Calculated properties

AM05 predicts that wurtzite CdS has a volume per atom of 25.1 Å3/atom. Experiment gives it a volume of 25.12 Å³/atom (diffraction).
GFN1-xTB (tight binding) predicts that Al3PAs2 (space group Imm2) (-1% uniaxial strain along [010]) has a volume per atom of 21.4 Å3/atom.
DFT (PBEsol) predicts that Cu3Ni2 (space group C2/m, no. 12) has a volume per atom of 10.9 Å3/atom.
PBE+D3(BJ) gives Na2Sb2Se3Te (space group Pm, no. 6) (-3% biaxial strain in the (001) plane) a volume per atom of 25.9 Å3/atom.
DFT (LDA) predicts that NiAs-type SnCu (space group P63/mmc) (-0.5% uniaxial strain along [0001]) has a volume per atom of 17.9 Å3/atom. Measurements on unstrained SnCu (P63/mmc) find a volume of 19.33 Å³/atom (diffraction).
PBE+D3(BJ) predicts that gray antimony (Sb) (+2% biaxial strain in the (0001) plane) has a volume per atom of 30.4 Å3/atom. In experiments on unstrained Sb (R-3m), the volume is 29.99 Å³/atom (78 K, diffraction).
PET-OMat-S (machine-learned potential) gives In5P4Sb (space group R3m, no. 160) (+2% biaxial strain in the (11-20) plane) a volume per atom of 29.0 Å3/atom.
DFT (PBE) gives CoFe2Pd (space group P4/mmm, no. 123) a volume per atom of 12.8 Å3/atom.
PET-OMAD-S (machine-learned potential) gives Cd3B2Pb3C2 (space group P-6m2) a volume per atom of 19.1 Å3/atom.
DFT (PBEsol) gives CrRe (space group Pm-3m, no. 221) (at 16 GPa) a volume per atom of 12.4 Å3/atom.
DFT (r2SCAN) predicts that CuAu-I-type MnPd (remark: not the ground state) has a volume per atom of 15.0 Å3/atom. Experimentally, MnPd (P4/mmm) has a volume of 14.84 Å³/atom (diffraction).
MACE-MPA-0 (machine-learned potential) gives O6PbSnSrTi (space group Pmm2, no. 25) (+3% biaxial strain in the (001) plane) a volume per atom of 13.9 Å3/atom.
MACE-MPA-0 (machine-learned potential) predicts that CaO6Pb2Sr (space group P4/mmm, no. 123) has a volume per atom of 15.5 Å3/atom.
SevenNet-0 (machine-learned potential) gives Hf2KLaO6 (space group P4/mmm, no. 123) a volume per atom of 14.0 Å3/atom.
PET-OMat-S (machine-learned potential) predicts that CoFeMn (space group P3m1, no. 156) has a volume per atom of 10.3 Å3/atom.
DFT (PBEsol) predicts that AsGa3PSb (space group Imm2, no. 44) (+0.5% biaxial strain in the (001) plane) has a volume per atom of 23.7 Å3/atom.
DFT (PBE) gives β-quartz O2Si a volume per atom of 14.0 Å3/atom. Measurements on it find a volume of 13.23 Å³/atom (diffraction).
DFT (LDA) predicts that C3GeSn (space group R3m, no. 160) has a volume per atom of 12.0 Å3/atom.
MACE-MPA-0+D3(BJ) (machine-learned potential) gives MnSe (space group Cmc21) (remark: doubtful) a volume per atom of 25.4 Å3/atom. In experiments on MnSe (P63mc), the volume is 24.70 Å³/atom (diffraction).
DFT (PBE) predicts that Ag2Mg (space group C2/c, no. 15) has a volume per atom of 18.2 Å3/atom.
PET-OMAD-S (machine-learned potential) gives CN2Ta6 (space group P312, no. 149) (-0.8% biaxial strain in the (10-10) plane) a volume per atom of 13.1 Å3/atom.
DFT (r2SCAN) gives Hf3N2Zr (space group Amm2, no. 38) (at 15 GPa) a volume per atom of 14.5 Å3/atom.
SevenNet-0+D3(BJ) (machine-learned potential) gives Hf2Li6O7 (space group C2/c, no. 15) a volume per atom of 10.2 Å3/atom.
DFT (PBEsol) gives AlAs5Ga4 (space group I-4, no. 82) a volume per atom of 23.0 Å3/atom.
PET-OMAD-S (machine-learned potential) gives rutile GeO2 (space group P42/mnm) (-1.2% biaxial strain in the (001) plane) a volume per atom of 9.3 Å3/atom. Experimentally, unstrained GeO2 (P42/mnm) has a volume of 9.20 Å³/atom (diffraction).
MEAM (force field) predicts that CoNi3 (space group R-3m, no. 166) (-1% uniaxial strain along [0001]) has a volume per atom of 10.9 Å3/atom.
Tersoff (force field) gives GeSi2 (space group Imma, no. 74) (at 4.5 GPa) a volume per atom of 19.9 Å3/atom.
MACE-MPA-0 (machine-learned potential) gives 4H-CSi (+1% biaxial strain in the (10-10) plane) a volume per atom of 10.7 Å3/atom. Measurements on unstrained CSi (27-layer polytype, R3m) find a volume of 10.34 Å³/atom (diffraction).
DFT (PBEsol) predicts that Al3As2P3SbTl3 (space group P31m, no. 157) (at 8 GPa) has a volume per atom of 23.3 Å3/atom.
rSCAN predicts that B2 RhAl (space group Pm-3m) has a volume per atom of 13.3 Å3/atom.
PET-OMAD-S+D3(BJ) (machine-learned potential) gives Mo2SSe3 (space group Imm2, no. 44) (+2% biaxial strain in the (010) plane) a volume per atom of 18.6 Å3/atom.
PET-OMat-S (machine-learned potential) predicts that MgO3Zn2 (space group Cmc21, no. 36) (-1.6% uniaxial strain along [010]) has a volume per atom of 12.3 Å3/atom.